Calculated properties

crystal	symmetry	system	method	remark	result	observed
Ba3Al2GeSi (010) surface	Imm2, #44	12.5 Å film	DFT (LDA)	-	density of states within about 0.2 eV of the Fermi energy 0.590 states/eV per atom	-
VNi2Al3	P4/mmm, #123	-	DFT-PBEsol	-	mean atomic volume 12.5 Å^3/atom	-
CuInSe2	I-42m, #121	-	DFT-HSE06	-	bulk modulus B 21 GPa	CuInSe2 (I-42d): bulk modulus 72 GPa (X-ray diffraction in a diamond anvil cell)
ordered Ga0.2Al0.8Sb (100) surface	I-4m2, #119	4.4 Å film	DFT-r2SCAN	-	electron affinity (EA) 3.72 eV	-
AuCuGa2O4	P-6m2	(11-20) surface, 6.0 Å film	r²SCAN+D4	-	valence band maximum below the vacuum level 4.85 eV	-
CuPtSb (001) surface	Cmce, #64	9.7 Å film	HISS	-	theoretical bandgap energy 0.00 eV	-
ZnSn4	Ccce	(110) surface, 11.3 Å film	DFT-HSE06	-	density of states within about 0.2 eV of the Fermi energy 0.333 states/eV per atom	-
benitoite-type BaSi4O9	-	Cd_Si (6-fold site), 1 in 8	DFT-r2SCAN	-	net spin magnetization integrated over the cell 2 μ_B; largest single-site spin moment (m_max) 0.223 μ_B	-
eta-carbide Nb3Cr3C	-	W_Nb, 1 in 12	DFT-HSE06	-	density of states within about 0.4 eV of the Fermi energy 0.484 states/eV per atom	-
Ca3Gd4O9	R3	Sr substituting for Ca (site 3 of 3), 1 in 6	DFT-HSE06	doubtful: it includes the strain energy of another functional's geometry	energy of substitution 0.23 eV	-
ordered Mg0.4Cd0.2Zn0.4S (100) surface	I-4m2, #119	5.9 Å film	DFT-PBEsol	-	theoretical minimum vertical band gap 2.270 eV	-
In5Al2As7	I-4m2, #119	Cd_In (site 3 of 3), 1 in 10	DFT-PBEsol	-	energy of substitution 0.89 eV	-